{"compound": "VTa3Nb2C3 (vanadium tantalum niobium carbide)", "space_group": "P3m1", "method": "DFT-PBEsol", "average volume per atom [Å³ per atom]": 13}
{"compound": "Li2RhSb (lithium rhodium antimonide)", "space_group": "F-43m", "method": "DFT-PBEsol", "average volume per atom [Å³ per atom]": 15}
{"compound": "MnF2Cl2", "space_group": "P2/c", "system": "at 4.5 GPa", "method": "rVV10", "average volume per atom [Å³ per atom]": 16}
{"compound": "TiVCSi", "space_group": "P-3m1", "method": "DFT-PBEsol", "average volume per atom [Å³ per atom]": 12}
{"compound": "V6Zn2C", "space_group": "I4/mmm", "method": "DFT-HSE06", "average volume per atom [Å³ per atom]": 13}
{"compound": "V6PtMg intermetallic", "space_group": "Pm-3", "method": "DFT-r2SCAN", "average volume per atom [Å³ per atom]": 14}
{"compound": "InGa5Sb4As2", "space_group": "P1", "method": "PET-OMat-S (machine-learned potential)", "average volume per atom [Å³ per atom]": 29}
{"compound": "TaB", "space_group": "Cmcm", "system": "+0.8% biaxial strain in the (001) plane", "method": "DFT-HSE06", "average volume per atom [Å³ per atom]": 11, "experiment": "unstrained TaB (Cmcm): volume = 11.21 Å³/atom (diffraction)"}
{"compound": "D1a WNi4", "system": "-2.4% uniaxial strain along [110]", "method": "DFT-HSE06", "average volume per atom [Å³ per atom]": 11, "experiment": "unstrained WNi4 (I4/m): volume = 11.67 Å³/atom (diffraction)"}
{"compound": "AlB3N4", "space_group": "P-43m", "system": "-3% uniaxial strain along [111]", "method": "DFT (LDA)", "average volume per atom [Å³ per atom]": 7}
{"compound": "SrCaSc4O8 (strontium calcium scandium oxide)", "space_group": "F-43m", "method": "DFT-HSE06", "average volume per atom [Å³ per atom]": 14}
{"compound": "germanium(IV) selenide", "space_group": "P42/mnm", "method": "vdW-DF-C09", "average volume per atom [Å³ per atom]": 24}
{"compound": "CaPdAuZn", "space_group": "R3m", "method": "DFT-HSE06", "average volume per atom [Å³ per atom]": 21}
{"compound": "rock-salt GaTe", "space_group": "Fm-3m", "system": "+0.75% biaxial strain in the (001) plane", "method": "PET-MAD-S 1.6 (machine-learned potential)", "average volume per atom [Å³ per atom]": 25, "experiment": "unstrained GaTe (C2/m): volume = 29.94 Å³/atom (diffraction)"}
{"compound": "Ti2TaNbC4", "space_group": "P4mm", "method": "r2SCAN+SOC", "average volume per atom [Å³ per atom]": 11}
{"compound": "Nb4Ni", "space_group": "Fmmm", "system": "at 12 GPa", "method": "DFT-HSE06", "average volume per atom [Å³ per atom]": 15}
{"compound": "CSe", "space_group": "Pnma", "method": "HSE06+D3", "average volume per atom [Å³ per atom]": 33}
{"compound": "Hf2PtPd intermetallic", "space_group": "Amm2", "method": "HISS", "average volume per atom [Å³ per atom]": 19}
{"compound": "YAgS2 (yttrium silver sulfide)", "space_group": "P3m1", "method": "SCAN+rVV10", "average volume per atom [Å³ per atom]": 23}
{"compound": "ZrInSeS", "space_group": "R3m", "method": "DFT-PBEsol", "average volume per atom [Å³ per atom]": 23}
{"compound": "Al3GaN2As2", "space_group": "Cmm2", "method": "HISS", "average volume per atom [Å³ per atom]": 16}
{"compound": "C15 LaCo2", "method": "DFT-HSE06", "average volume per atom [Å³ per atom]": 18}
{"compound": "moissanite-6H (carborundum)", "system": "-0.5% biaxial strain in the (10-10) plane", "method": "GFN1-xTB (tight binding)", "average volume per atom [Å³ per atom]": 11, "experiment": "unstrained SiC (6-layer polytype, P63mc): volume = 10.36 Å³/atom (diffraction)"}
{"compound": "AgCuMgSiSe4", "space_group": "I-4", "method": "SCAN+rVV10", "average volume per atom [Å³ per atom]": 23}
{"compound": "MgScTa intermetallic", "space_group": "P3m1", "method": "PBEsol+SOC", "average volume per atom [Å³ per atom]": 20}
{"compound": "TaTiMo4 intermetallic", "space_group": "P-3m1", "method": "optB88-vdW", "average volume per atom [Å³ per atom]": 16}
{"compound": "GaAl2P2As", "space_group": "Imm2", "method": "DFT-r2SCAN", "average volume per atom [Å³ per atom]": 21}
{"compound": "Si5C", "space_group": "P3m1", "method": "MS-PBEl", "average volume per atom [Å³ per atom]": 17}
{"compound": "GaAlNP", "space_group": "Cc", "method": "DFT-r2SCAN", "average volume per atom [Å³ per atom]": 15}
{"compound": "ordered Sn0.5Ge0.4Si0.1", "space_group": "I-4", "method": "HSE03", "average volume per atom [Å³ per atom]": 29}
{"compound": "Mo3C2P", "space_group": "R32", "method": "PET-OMAD-S (machine-learned potential)", "average volume per atom [Å³ per atom]": 12}
{"compound": "W2TiMoSe8 (tungsten titanium molybdenum selenide)", "space_group": "P3m1", "method": "r2SCAN+rVV10", "average volume per atom [Å³ per atom]": 21}